Computed values

With HSE06, we obtain for BaBiS₂F in P4/nmm, #129 a computed lowest direct bandgap of 1.345 eV and an orientationally averaged effective hole mass (harmonic average) of 0.265 mₑ.
Calculations on the (110) surface of ScMoO4F in C2/m (10.5 Å film) with LDA yield a computed lowest direct bandgap of 3.667 eV.
Calculations on KLiPdCl₆ in P312, #149 with HISS yield a computed lowest direct bandgap of 3.392 eV.
With HISS, we obtain for the (11-20) surface of Cd2SnS2Se in P3m1 (4.0 Å film) a computed lowest direct bandgap of 3.206 eV.
Calculations on the (101) facet of anatase (TiO₂) (14.0 Å thick layer) with TASK yield a computed lowest direct bandgap of 3.786 eV. When bulk TiO2 (anatase, I41/amd) is measured, the smallest direct gap is 3.5 eV.
Calculations on the (100) surface of Zn3SSeTe in Imm2 (10.1 Å film) with PBEsol yield a computed lowest direct bandgap of 1.498 eV.
With sX-LDA, we obtain for the (100) surface of Na2CN2 in C2/m (9.5 Å film) a computed lowest direct bandgap of 3.127 eV.
With HISS, we obtain for MgLuAlO₄(11-20) in R3m, #160 (6.7 Å thick layer) a computed lowest direct bandgap of 5.699 eV.
With SOGGA, we obtain for CuNiSbS₃(010) in P2₁2₁2₁, #19 (11.1 Å thick layer) a computed lowest direct bandgap of 0.155 eV.
Calculations on RbMnO₄(001) in Pnma, #62 (3.8 Å thick layer) with HSE12s yield a computed lowest direct bandgap of 3.875 eV.
With HISS, we obtain for ordered InP₀.₅As₀.₅(010) in Pmn2₁, #31 (17.0 Å thick layer) a computed lowest direct bandgap of 1.597 eV.
With PBEsol, we obtain for Cs₂MgCl₄(100) in I4/mmm, #139 (7.6 Å thick layer) a computed lowest direct bandgap of 4.329 eV.
Calculations on the (11-20) surface of Pb3Sn2Se5 in R-3m (6.4 Å film) with HSE06 yield a computed lowest direct bandgap of 0.278 eV.
Calculations on the (100) surface of La2GeS5 in Pbam (7.7 Å film) with HSE12 yield a computed lowest direct bandgap of 1.702 eV.
Calculations on the (001) surface of KAuCl4 in P21/c (6.0 Å film) with HSE03 yield a computed lowest direct bandgap of 2.667 eV.
Calculations on ordered Mg₀.₄Cd₀.₆S₀.₆Se₀.₄(100) in Imm2, #44 (8.3 Å thick layer) with r²SCAN yield a computed lowest direct bandgap of 2.327 eV.
With GW (G₀W₀@r2SCAN), we obtain for W₂RuSe₄(100) in P-1, #2 (13.1 Å thick layer) a computed lowest direct bandgap of 1.542 eV.
Calculations on HgZn2S2Se in R3m with HISS yield a computed lowest direct bandgap of 1.401 eV.
Calculations on SrAgTeF in P4/nmm, #129 with HSE06 yield a computed lowest direct bandgap of 2.195 eV.
With PBEsol+D3(BJ), we obtain for a sheet of AlGeTe3 in P-31m (2 layers) a computed lowest direct bandgap of 1.226 eV.
Calculations on Lu₂Si₂O₇(010) in P2₁/c, #14 (10.6 Å thick layer) with HSE06 yield a computed lowest direct bandgap of 5.669 eV. Experimentally, bulk Lu2Si2O7 (C2/m) has an optical gap of 7.15 eV (10 K, exciton peak in synchrotron VUV luminescence excitation).
With HSEsol, we obtain for an isolated sheet of TlNbOBr₄ in C2, #5 (1L) a computed lowest direct bandgap of 2.336 eV and an orientationally averaged effective hole mass (harmonic average) of 0.561 mₑ.
With HSE06, we obtain for YWN₃(010) in C2/m, #12 (5.3 Å thick layer) a computed lowest direct bandgap of 1.464 eV.
With HSE06, we obtain for In₂GaN₃ in P-3m1, #164 a computed lowest direct bandgap of 1.679 eV.
With HSE06, we obtain for OsTe₂ in Pnnm, #58 a computed lowest direct bandgap of 1.593 eV.
Calculations on the (010) surface of Sr2CaP4 in Fdd2 (8.6 Å film) with HSE06 yield a computed lowest direct bandgap of 1.700 eV.
Calculations on CsHgBrI₂(010) in P2₁/m, #11 (10.1 Å thick layer) with TASK yield a computed lowest direct bandgap of 3.021 eV.
Calculations on the (110) surface of Na2LiCoH6 in Fm-3m (4.9 Å film) with HSE06 yield a computed lowest direct bandgap of 4.281 eV.
With HSE06, we obtain for CsLi₂BiBr₆(11-20) in R-3, #148 (6.9 Å thick layer) a computed lowest direct bandgap of 4.020 eV.
With N12-SX, we obtain for AgZnGaSe₃(010) in Cm, #8 (8.0 Å thick layer) a computed lowest direct bandgap of 2.475 eV.
Calculations on BiInSb₂Se₆ in Cm, #8 with HSE06+D3 yield a computed lowest direct bandgap of 1.241 eV.
Calculations on Bi5SbS4Te5 in Cm with HISS+SOC yield a computed lowest direct bandgap of 0.453 eV.